Simulation summary

Crystal	Space group	Case	Functional	Remark	Result	experimental value
LaNaOS	P4/nmm, #129	-	revPBE	-	calculated smallest direct gap 3.262 eV	-
L10 NiPd	P4/mmm	P4/mmm order with 67% unlike pairs	MEAM (force field)	-	energy per atom referenced to the P4/mmm-ordered phase with 22% unlike pairs -14.77 meV/atom	-
HfMoO5	C2/m, #12	-	HSE06@PBE	-	calculated energy band gap 3.6 eV	-
magnesium bismuthide (Mg3Bi2)	Pn-3m, #224	-	PET-OMAD-S (machine-learned potential)	-	volume 31 A^3/atom	-
layered hexagonal scandium nitride	-	-	DFT (r2SCAN)	without LO-TO splitting	highest optical phonon frequency at Γ 520 cm⁻¹	ScN (Fm-3m): highest zone-centre phonon 340.7 cm⁻¹ (film, spectroscopic ellipsometry)
AgAuY2O4	P-6m2, #187	-	DFT (PBEsol)	-	G_Hill 29.63 GPa; Hill-averaged Young's modulus 82.20 GPa; second-order elastic constant C11 176.9 GPa; second-order elastic constant C12 65.73 GPa; second-order elastic constant C13 91.54 GPa	-
ScMg3	Pm-3m, #221	-	AM05	-	DOS within ~0.2 eV of EF 0.903 states/eV per atom; G_Hill 17.06 GPa; Hill-averaged Young's modulus 45.44 GPa; second-order elastic constant C11 48.29 GPa; second-order elastic constant C12 43.46 GPa; second-order elastic constant C44 45.93 GPa	-
LaCrGe3	P63/mmc, #194	spins ferromagnetic	DFT (r2SCAN)	-	magnetic moment per atom 0.4 Bohr magnetons per atom	LaCrGe3 (hexagonal, P63/mmc): saturation moment per atom 0.24 μB (magnetization)